DFT results

Task: estimate the GGA-PBEsol result for ReAlSn in P4/nmm.
Answer: heat of formation 0.01 eV/atom

Q: What does optPBE-vdW give for Y2Cu3Al in Cm?
A: The calculated energy band gap is 0.00 eV.

Task: estimate the MACE-MPA-0 (machine-learned potential) result for tetragonal NbCoSi in P4/nmm (remark: without LO-TO splitting).
Answer: top zone-centre optical mode 352 1/cm

Q: What does DFT-LDA give for rhombohedral MgZnO2 in R3m (+1% equibiaxial strain in (0001))?
A: The electron effective mass is 0.25 m_0.

Task: estimate the HSE06 hybrid DFT result for orthorhombic Mn4ZnAl in Cmmm.
Answer: volume per atom 11.3 Å^3/atom

Q: What does HSE06 hybrid DFT give for rhombohedral Cd4SSe2Te in R3m (-1% equibiaxial strain in (10-10))?
A: The calculated energy band gap is 0.81 eV.

Q: What does GGA-PBEsol give for trigonal K6O2Te in P-31m (fixed K6O2Se cell) (remark: without LO-TO splitting)?
A: The top zone-centre optical mode is 319 1/cm.

Task: estimate the HSE06 hybrid DFT result for rhombohedral IrRh in R-3m.
Answer: calculated energy band gap 0.00 eV

Q: What does HSE06 hybrid DFT give for tetragonal Zr2FeHg in P4/mmm (remark: doubtful: it relaxed to a cell whose proportions differ from the given one's by over 8%)?
A: The calculated energy band gap is 0.00 eV.

Q: What does r2SCAN meta-GGA give for orthorhombic Ni5Sb in Cmmm?
A: The heat of formation is -0.02 eV/atom.

Task: estimate the WC result for Ca2Cd2AsS2Cl in Imm2.
Answer: heat of formation -1.30 eV/atom

Q: What does r²SCAN+rVV10 give for gamma-cesium lead iodide?
A: The volume per atom is 44.4 Å^3/atom.
Experiment gives it a volume of 44.51 Å³/atom (295 K, diffraction).

Task: estimate the LAK result for NbTiMo2 in F-43m.
Answer: calculated energy band gap 0.00 eV

Task: estimate the BEEF-vdW result for Mo3Ir in Pm-3n (at 2.5 GPa).
Answer: lowest zone-center optical phonon frequency (negative if imaginary) 85.45 1/cm

Task: estimate the GGA-PBEsol result for trigonal AgAu2Cu9 in P-3m1.
Answer: lowest zone-center optical phonon frequency (negative if imaginary) 72.29 1/cm

Q: What does HISS give for HfSTe in R-3m?
A: The calculated lowest direct bandgap is 1.424 eV.

Task: estimate the GAM result for monoclinic Pd10ZnIn in C2/m.
Answer: mean density of states in a window of roughly ±0.4 eV centred on EF 1.169 states/eV per atom

Task: estimate the RPA@r²SCAN result for cubic Ti3Si in Pm-3n (remark: doubtful: it includes the strain energy of another functional's geometry).
Answer: heat of formation -0.37 eV/atom

Task: estimate the PET-OMAD-S (machine-learned potential) result for monoclinic K2Zn2STe2 in C2/m.
Answer: Hill-averaged shear modulus GH 12.24 GPa, Young's modulus (Voigt–Reuss–Hill average) 31.69 GPa, largest normal-mode wavenumber at the simulation cell's Brillouin-zone center 353.7 1/cm, ν_VRH 0.294, longitudinal acoustic velocity (polycrystalline average) 3.217 km s⁻¹ and vt (polycrystal) 1.736 km s⁻¹

Q: What does GGA-PBEsol give for monoclinic Ga3AlN3As in Pm?
A: The mean density of states in a window of roughly ±0.2 eV centred on EF is 0.061 states/eV per atom.

Task: estimate the PET-MAD-S 1.6 (machine-learned potential) result for triclinic Mg2Zn4Se3S2Te in P1.
Answer: bulk modulus 57 GPa

Task: estimate the SevenNet-l3i5 (machine-learned potential) result for AgBTeSe in I212121.
Answer: heat of formation 0.04 eV/atom

Task: estimate the rVV10 result for triclinic PdSe2Br2Cl4 in P-1.
Answer: lowest zone-center optical phonon frequency (negative if imaginary) 39.11 1/cm

Q: What does r2SCAN meta-GGA give for tetragonal SrAu2CuSn in I-4m2?
A: The volume per atom is 22.5 Å^3/atom.

Q: What does PBEsol+SOC give for trigonal InGa2Al3As6 in P3m1?
A: The heat of formation is -0.33 eV/atom.

Task: estimate the rVV10 result for tetragonal fluorine in I4/m (pressurized to 1 GPa).
Answer: lowest zone-center optical phonon frequency (negative if imaginary) -79.42 1/cm

Task: estimate the MACE-MPA-0 (machine-learned potential) result for Hf3TiCN3 in P4/mmm.
Answer: bulk modulus 277 GPa

Q: What does optB86b-vdW give for Ga5PAs3Sb in Imm2 (remark: doubtful: the gap is so narrow that the bands may be inverted)?
A: The harmonic mean of the directional hole effective masses is 0.056 m_0.

Task: estimate the HSE06 hybrid DFT result for Hf4Te3Se in C2.
Answer: heat of formation -0.90 eV/atom

Q: What does GGA-PBEsol give for orthorhombic HfZrTi2N4 in Pmm2?
A: The heat of formation is -1.80 eV/atom.

Q: What does vdW-DF-cx give for orthorhombic CaCoOS in Cmc2_1 (+1.5% shear deformation between [010] and [100])?
A: The highest spin moment of any atom is 2.089 μ_B.
Experiment gives unstrained CaCoOS (P63mc) an ordered moment of 2.72 μB (for Co, 8 K, neutron powder diffraction).

Q: What does r2SCAN meta-GGA give for tetragonal Mg3Sc2Au2Zn in P-4m2?
A: The heat of formation is -0.52 eV/atom.